Crystal & Symmetry & System & Method & Remark & Enthalpy of formation [eV/atom] & experimental value \\
\hline
D022 VAl3 & I4/mmm & - & DFT-PBE & - & -0.29 & formation enthalpy = -0.288 eV per atom (at 298 K, by calorimetry) \\
GeBiInTe4 & R3m & sheet, 1 layer & rev-vdW-DF2 & - & -0.13 & - \\
monoclinic lithium carbonate & C2/m & - & DFT-PBE & - & -1.83 & Li2CO3 (monoclinic, C2/c): formation enthalpy = -1215.5 kJ/mol (298 K) \\
monoclinic hafnium niobium selenide HfNbSe$_{4}$ & P2/m & 2D slab, layer count 1 & DFT-r2SCAN & doubtful: it includes the strain energy of another functional's geometry & -1.18 & - \\
RbBS3 & P21/c & - & DFT (LDA) & - & -0.89 & - \\
rhombohedral lithium bismuthate & R-3c & - & SevenNet-l3i5+D3(BJ) (machine-learned potential) & - & -1.27 & - \\
rhombohedral La$_{4}$ZrSi$_{2}$O$_{12}$ & R-3 & - & DFT-PBEsol & - & -3.34 & - \\
BaSrZr2O6 & I-42m & - & DFT-PBEsol & - & -3.39 & - \\
rhombohedral scandium indium oxide ScIn$_{3}$O$_{6}$ & R3 & - & DFT-r2SCAN & - & -2.35 & - \\
tetragonal Cs$_{2}$PbGeIBr$_{5}$ & I4mm & - & DFT-PBEsol & - & -1.29 & - \\
BaNbO3 & Pm-3m & - & SevenNet-0 (machine-learned potential) & - & -2.81 & - \\
titanium zirconium tin sulfide TiZrSnS$_{6}$ & - & 2D slab & rev-vdW-DF2 & doubtful: it includes the strain energy of another functional's geometry & -1.11 & - \\
WCoIr & Imma & - & DFT-r2SCAN & doubtful & 0.09 & - \\
tetragonal magnesium acetylide & I4/mmm & - & SCAN & doubtful: it includes the strain energy of another functional's geometry & 0.28 & MgC2 (P42/mnm): formation enthalpy = 21 kcal/mol, or 0.304 eV/atom (298 K) \\
rhombohedral bismuth lanthanum iron oxide Bi$_{2}$LaFeO$_{6}$ & R3 & - & DFT-PBE & - & -1.69 & - \\
monoclinic W$_{2}$MoS$_{3}$Se$_{3}$ & Cm & - & PBE+D3(BJ) & - & -0.78 & - \\
InGa2AlAs4 & Cm & - & DFT-PBE & - & -0.34 & - \\
monoclinic ordered TiTa$_{0.5}$Nb$_{0.5}$Si$_{4}$ & Pm & - & WC & - & -0.53 & - \\
YRe2GeC & Cmcm & - & MS2 & doubtful: it includes the strain energy of another functional's geometry & -0.26 & - \\
ZrSnSe4 & Imma & - & PET-OMAD-S (machine-learned potential) & - & -0.79 & - \\
orthorhombic Mg$_{3}$ZnS$_{3}$O & Amm2 & - & SevenNet-0 (machine-learned potential) & - & -1.45 & - \\
Cs2SnGeBr3Cl3 & Pmmm & - & DFT-PBEsol & - & -1.37 & - \\
ordered Zr$_{0.5}$Ti$_{0.5}$Te$_{0.75}$Se$_{1.25}$ & - & 2D slab & DFT-r2SCAN & doubtful: it includes the strain energy of another functional's geometry & -1.20 & - \\
Rb2KF3 & C2/c & - & PET-MAD-S 1.6+D3(BJ) (machine-learned potential) & - & -2.97 & - \\
orthorhombic ordered In$_{0.5}$Ga$_{0.5}$Te$_{0.25}$Se$_{0.75}$ & Fmm2 & - & RPBE & doubtful: it includes the strain energy of another functional's geometry & -0.37 & - \\
orthorhombic ordered Ga$_{0.4}$Al$_{0.6}$Sb & Imm2 & - & DFT-PBEsol & - & -0.11 & - \\
Zr5C2N3 & R-3m & - & PET-OMat-S (machine-learned potential) & - & -1.48 & - \\
tetragonal NiCuAl$_{2}$ intermetallic & P4/mmm & - & DFT-PBE & doubtful: it includes the strain energy of another functional's geometry & -0.44 & - \\
hexagonal AuAg$_{3}$ intermetallic & P6$_{3}$/mmc & - & DFT-PBEsol & - & -0.04 & - \\
rock-salt lead selenide & Fm-3m & - & PW91 & doubtful: it includes the strain energy of another functional's geometry & -0.56 & formation enthalpy = -102.9 kJ/mol (298 K) \\
rhombohedral cesium magnesium chloride & R-3m & - & DFT-PBEsol & - & -2.03 & - \\
trigonal ordered Sc$_{0.5}$Ga$_{0.5}$N & P3m1 & - & PET-OMat-S (machine-learned potential) & - & -1.05 & - \\